First-principles data

Formula & Symmetry & System & Method & Remark & Result & observed \\
\hline
Ti2SiGe3 & C2 & - & r2SCAN & - & a 4.970 Å; b-axis length 8.520 Å; lattice parameter c 5.004 Å; ρ_calc 6.162 g/cm³; mean nearest-neighbor separation 2.597 Å; conventional unit-cell parameter β 119.6 deg & - \\
Mg2ZrRh4Ge & P4/mmm & - & r2SCAN & - & a 4.321 Å; lattice parameter c 6.414 Å; ρ_calc 8.654 g/cm³; mean nearest-neighbor separation 2.664 Å & - \\
PbSnF4 & Amm2 & - & PBEsol & - & a 5.768 Å; b-axis length 6.018 Å; lattice parameter c 5.938 Å; ρ_calc 6.476 g/cm³; mean nearest-neighbor separation 2.330 Å; mean interatomic distance between lead and its 8 nearest neighbouring atoms 2.567 Å & PbSnF4 (tetragonal, P4/nmm): density 6.57 g/cm³ (X-ray density) \\
Li2HgSiS3Se & Cm & - & r2SCAN & - & a 7.907 Å; b-axis length 7.826 Å; lattice parameter c 6.767 Å; ρ_calc 4.050 g/cm³; mean nearest-neighbor separation 2.276 Å; conventional unit-cell parameter β 125.1 deg & - \\
Ca6S5Se & C2/m & -3% uniaxial strain along [100] & r2SCAN & - & a 6.816 Å; b-axis length 12.25 Å; lattice parameter c 7.074 Å; ρ_calc 2.858 g/cm³; mean nearest-neighbor separation 2.821 Å; minimum first-shell coordination distance d_min of Ca 2.785 Å & - \\
Ga2NP & P-4m2 & - & PBEsol & - & a 3.546 Å; lattice parameter c 9.720 Å; ρ_calc 5.011 g/cm³; mean nearest-neighbor separation 2.122 Å & - \\
MgRuGa & I4mm & - & PBEsol & - & a 3.177 Å; lattice parameter c 9.030 Å; ρ_calc 7.111 g/cm³; mean nearest-neighbor separation 2.591 Å & - \\
alpha-VIr & Cmmm & -2.4% uniaxial deformation along [010] & r2SCAN & - & a 5.807 Å; b-axis length 6.566 Å; lattice parameter c 2.824 Å; ρ_calc 15.00 g/cm³; mean nearest-neighbor separation 2.476 Å; minimum first-shell coordination distance d_min of Ir 2.617 Å & VIr (Cmmm): a = 5.791, b = 6.756, c = 2.796 Å (diffraction, on the paper's own axes) \\
BaSe2 & C2/m & - & PBEsol & doubtful: a label or description may not fit the structure that was computed & a 6.350 Å; conventional unit-cell parameter β 113.7 deg & - \\
Pb4CdTe5 & I4/m & - & r2SCAN & - & a 10.17 Å; lattice parameter c 6.485 Å; ρ_calc 7.819 g/cm³; mean nearest-neighbor separation 3.130 Å; mean interatomic distance between tellurium and its 6 nearest neighbouring atoms 3.227 Å & - \\
BeZn3Te4 & P-43m & (111)-plane biaxial strain: +1.5% & r2SCAN & - & a 6.045 Å; ρ_calc 5.380 g/cm³; mean nearest-neighbor separation 2.554 Å; minimum first-shell coordination distance d_min of Zn 2.641 Å; longest Zn–neighbour distance in the first coordination sphere 2.663 Å; strain perpendicular to the (111) plane -0.791 % & - \\
SiTe & Cmc21 & - & r2SCAN+rVV10 & - & a 3.843 Å; b-axis length 14.71 Å; lattice parameter c 4.066 Å; ρ_calc 4.498 g/cm³; mean nearest-neighbor separation 2.454 Å; shortest Si nearest-neighbor distance 2.368 Å & - \\
Cs2AuCl & Fm-3m & - & HSE06 & - & a 8.591 Å; ρ_calc 5.219 g/cm³; mean nearest-neighbor separation 3.720 Å & - \\
argutite (GeO2) & - & +1.6% uniaxial deformation along [110] & r2SCAN & - & a 4.454 Å; lattice parameter c 2.863 Å; ρ_calc 6.120 g/cm³; mean nearest-neighbor separation 1.880 Å; minimum first-shell coordination distance d_min of Ge 1.875 Å; longest Ge–neighbour distance in the first coordination sphere 1.945 Å & unstrained GeO2 (P42/mnm): a = 4.396 Å (298 K, X-ray powder diffraction); unstrained GeO2 (α, tetragonal, P42/mnm): density 6.239 g/cm³ (293 K) \\
Hf4PtPd & P4/mmm & +2.4% uniaxial deformation along [001] & r2SCAN & - & a 3.261 Å; lattice parameter c 10.95 Å; ρ_calc 14.49 g/cm³; mean nearest-neighbor separation 2.878 Å; minimum first-shell coordination distance d_min of Pd 2.889 Å; longest Pd–neighbour distance in the first coordination sphere 2.889 Å & - \\
CaFeOS & P21 & -2.4% biaxial strain in the (100) plane & HSE06 & - & a 3.837 Å; b-axis length 5.627 Å; lattice parameter c 6.675 Å; ρ_calc 3.447 g/cm³; mean nearest-neighbor separation 2.129 Å; minimum first-shell coordination distance d_min of Ca 2.294 Å & - \\
B3N2As & P3m1 & 4 GPa & r2SCAN & - & a 2.831 Å; lattice parameter c 7.063 Å; ρ_calc 4.587 g/cm³; mean nearest-neighbor separation 1.627 Å; minimum first-shell coordination distance d_min of As 1.884 Å; longest As–neighbour distance in the first coordination sphere 2.054 Å & - \\
Sc2NO & C2/m & - & r2SCAN & - & a 5.463 Å; b-axis length 3.155 Å; lattice parameter c 5.496 Å; ρ_calc 4.455 g/cm³; mean nearest-neighbor separation 2.218 Å; mean interatomic distance between oxygen and its 6 nearest neighbouring atoms 2.273 Å & - \\
MnAl5 & P-62m & (0001)-plane biaxial strain: +0.5% & r2SCAN & - & a 4.681 Å; lattice parameter c 4.475 Å; ρ_calc 3.713 g/cm³; mean nearest-neighbor separation 2.626 Å; minimum first-shell coordination distance d_min of Mn 2.681 Å; longest Mn–neighbour distance in the first coordination sphere 2.702 Å & - \\
ordered Hf0.5Zr0.5O2 & Pmmn & - & PBEsol & - & a 3.576 Å; b-axis length 3.576 Å; lattice parameter c 10.34 Å; ρ_calc 8.381 g/cm³; mean nearest-neighbor separation 2.067 Å; minimum first-shell coordination distance d_min of Hf 2.064 Å & - \\
AlVO4 & F-43m & 6 GPa & HSE06 & - & a 7.798 Å; ρ_calc 1.988 g/cm³; mean nearest-neighbor separation 1.675 Å; minimum first-shell coordination distance d_min of O 1.668 Å; longest O–neighbour distance in the first coordination sphere 1.709 Å; volume change -4.895 % & - \\
K4SeTe & P4/mmm & - & r2SCAN & - & a 5.602 Å; lattice parameter c 7.964 Å; ρ_calc 2.412 g/cm³; mean nearest-neighbor separation 3.400 Å & - \\
wurtzite ZnTe & - & +1.5% uniaxial deformation along [0001] & r2SCAN & - & a 4.300 Å; lattice parameter c 7.202 Å; ρ_calc 5.558 g/cm³; mean nearest-neighbor separation 2.651 Å; minimum first-shell coordination distance d_min of Te 2.651 Å; longest Te–neighbour distance in the first coordination sphere 2.671 Å & unstrained ZnTe (hexagonal high-temperature form, P63mc): a = 4.31, c = 7.09 Å (high-temperature form, above 430 C); unstrained ZnTe (sphalerite type, F-43m): density 5.641 g/cm³ (298 K, X-ray diffraction) \\
CaGe & Cmcm & (001)-plane biaxial strain: +1.5% & r2SCAN & - & a 4.624 Å; b-axis length 10.94 Å; lattice parameter c 3.984 Å; ρ_calc 3.716 g/cm³; mean nearest-neighbor separation 2.855 Å; minimum first-shell coordination distance d_min of Ge 2.586 Å & CaGe (Cmcm): a = 4.57, b = 10.832, c = 3.998 Å (single crystal, 200 K, single-crystal X-ray diffraction, on the paper's own axes) \\
ordered Cd0.5Zn0.5SiAs2 & I-4 & - & HSE06 & - & a 5.769 Å; lattice parameter c 10.98 Å; ρ_calc 4.852 g/cm³; mean nearest-neighbor separation 2.412 Å; minimum first-shell coordination distance d_min of Zn 2.498 Å; longest Zn–neighbour distance in the first coordination sphere 2.498 Å & - \\
Ruddlesden–Popper Sr4Ti3O10 & - & (001)-plane biaxial strain: +0.5% & r2SCAN & - & a 3.924 Å; lattice parameter c 28.05 Å; ρ_calc 5.028 g/cm³; mean nearest-neighbor separation 2.108 Å; minimum first-shell coordination distance d_min of Ti 1.939 Å; longest Ti–neighbour distance in the first coordination sphere 1.984 Å & unstrained Sr4Ti3O10 (Ruddlesden-Popper n=3, I4/mmm): a = 3.9 Å \\
ordered Ge0.25Sn0.625Si0.125 & Cmm2 & - & r2SCAN & - & a 4.387 Å; b-axis length 11.11 Å; lattice parameter c 10.40 Å; ρ_calc 5.023 g/cm³; mean nearest-neighbor separation 2.620 Å; minimum first-shell coordination distance d_min of Si 2.623 Å & - \\
La2O2Se & P-3m1 & - & r2SCAN & - & a 4.089 Å; lattice parameter c 7.166 Å; ρ_calc 6.222 g/cm³; mean nearest-neighbor separation 2.549 Å; minimum first-shell coordination distance d_min of O 2.402 Å; longest O–neighbour distance in the first coordination sphere 2.443 Å & a = 4.07, c = 7.124 Å (hexagonal La2O3 type) \\
FeTe & P63/mmc & - & r2SCAN & - & a 4.259 Å; lattice parameter c 5.096 Å; ρ_calc 7.609 g/cm³; mean nearest-neighbor separation 2.659 Å; mean interatomic distance between iron and its 8 nearest neighbouring atoms 2.714 Å & a = 3.8, c = 5.651 Å (NiAs type, 298 K); FeTe (P4/nmm): density 6.8 g/cm³ \\
ordered Ga0.75Al0.25Sb0.25As0.75 & Pm & - & r2SCAN & - & a 6.724 Å; b-axis length 4.083 Å; lattice parameter c 7.062 Å; ρ_calc 4.991 g/cm³; mean nearest-neighbor separation 2.477 Å; conventional unit-cell parameter β 90.01 deg & - \\
Al7As2Sb5 & R3m & +2% uniaxial deformation along [11-20] & HSE06 & - & a 4.270 Å; lattice parameter c 72.93 Å; ρ_calc 4.048 g/cm³; mean nearest-neighbor separation 2.580 Å; minimum first-shell coordination distance d_min of As 2.470 Å; longest As–neighbour distance in the first coordination sphere 2.590 Å & - \\
CuAgCdSiS2Te2 & C2 & - & r2SCAN & - & a 8.299 Å; b-axis length 11.28 Å; lattice parameter c 5.845 Å; ρ_calc 5.267 g/cm³; mean nearest-neighbor separation 2.384 Å; conventional unit-cell parameter β 133.3 deg & - \\